Formula & Space group & System & Theory & Remark & Cell volume per atom [Å3/atom] & experiment \\
\hline
BaCu2O2 & I41/amd & - & r2SCAN+D4 & - & 16.3 & volume = 16.48 Å³/atom (diffraction) \\
Sc₃TiIn₄ & I4/mmm & - & r²SCAN & - & 21.5 & - \\
TaNbCo3Cu & R3m & +3% biaxial strain in the (0001) plane & HSE06 & - & 13.1 & - \\
LaAgGa2Al & Imm2 & - & SevenNet-l3i5 (machine-learned potential) & - & 21.3 & - \\
In₃AlN₂As₂ & C2 & - & r²SCAN & - & 19.5 & - \\
TiNb₂RuN₄ & Pmm2 & - & mBEEF & - & 10.7 & - \\
cubic spinel ZnGa₂O₄ & - & - & WC & - & 10.5 & - \\
KScO₂ & P4/nmm & - & PET-OMAD-S (machine-learned potential) & - & 16.3 & - \\
CaCoAgGe₂ & F222 & - & HSE06 & doubtful & 19.3 & - \\
Ca₂SnO₄ & Pbam & - & HISS & - & 12.8 & volume = 13.02 Å³/atom (diffraction) \\
GeSi2 & Imma & -0.5% uniaxial strain along [010] & r²SCAN & - & 20.8 & - \\
Cs₂K₂Mg₄Bi₃Sb & I4mm & - & LDA & - & 33.7 & - \\